1. YIrGe2 [Immm]: r2SCAN volume 18.9 Å³ per atom
2. Zr3GeO8 [I-42m]: HSE06 volume 10.9 Å³ per atom [expt.: volume 10.91 Å³/atom (diffraction)]
3. CaWO4 [I41/a]: r²SCAN+U volume 13.0 Å³ per atom [expt.: volume 13.03 Å³/atom (diffraction)]
4. HgIn6Te4 [P-1]: r²SCAN+rVV10 volume 30.4 Å³ per atom
5. CrPt5 [Cmmm]: r²SCAN+rVV10 volume 14.8 Å³ per atom
6. Cu2GaAlTe4 [I-4]: HSE06+D3 volume 26.3 Å³ per atom
7. Ce5N4F [C2/m]: r2SCAN volume 16.6 Å³ per atom
8. CdAs2 [I4122]: r²SCAN+rVV10 volume 24.9 Å³ per atom
9. Ni4SiB [Pnma]: r2SCAN volume 9.7 Å³ per atom
10. HfCrSi [Pnma]: LDA volume 14.4 Å³ per atom
11. Cd2Si2As3P [C2]: r2SCAN volume 23.2 Å³ per atom
12. Ca11Au4In9 [Cmmm]: r2SCAN volume 26.2 Å³ per atom
13. K2HgSe2 [I4/mmm]: HSE06 volume 38.9 Å³ per atom
14. Ag2InGaS4 [I-4]: r2SCAN volume 23.0 Å³ per atom
15. Be4Te3Se [P-43m]: r²SCAN+rVV10 volume 21.0 Å³ per atom
16. Li5Mg2Ag5 [C2/m]: r2SCAN volume 16.9 Å³ per atom
17. TmVO4 [I41/amd]: r²SCAN+U volume 12.8 Å³ per atom [expt.: volume 12.66 Å³/atom (diffraction)]
18. Pd21Ge8 [I41/a]: r2SCAN volume 15.0 Å³ per atom
19. CaLuMn4Si4 [P4/mmm]: r2SCAN volume 16.7 Å³ per atom
20. Hf5TaC6 [C2/m]: r2SCAN volume 12.2 Å³ per atom
21. lacunar spinel GaNb4Se8: r2SCAN volume 22.2 Å³ per atom [expt.: volume 21.76 Å³/atom (diffraction)]
22. Ba3Al2Ge3 [Cmcm]: r2SCAN volume 29.0 Å³ per atom
23. Gd2S3-type Sc2O3 [Pnma]: r2SCAN volume 10.3 Å³ per atom [expt.: Sc2O3 (Ia-3): volume 11.89 Å³/atom (296 K, diffraction)]
24. NiAs-type TiSb: r²SCAN+rVV10 volume 21.8 Å³ per atom [expt.: volume 22.91 Å³/atom (diffraction)]
25. Ca4PdAu [C2/c]: r2SCAN volume 29.3 Å³ per atom
26. GdPdSi3 [P2/m]: r²SCAN+rVV10 volume 17.9 Å³ per atom
27. Ho5GaS4 [I4/m]: r2SCAN volume 21.5 Å³ per atom
28. Hf3AlN [Cmcm]: r2SCAN volume 16.6 Å³ per atom
29. SrRh2O4 [Pnma]: r2SCAN volume 11.5 Å³ per atom
30. HfZnAl2 [P4/mmm]: r2SCAN volume 16.3 Å³ per atom
31. Y2SeS2 [Immm]: HSE06+D3 volume 26.3 Å³ per atom
32. Ba2CaWO6 [I4/m]: r²SCAN+rVV10 volume 14.7 Å³ per atom [expt.: volume 14.76 Å³/atom (diffraction)]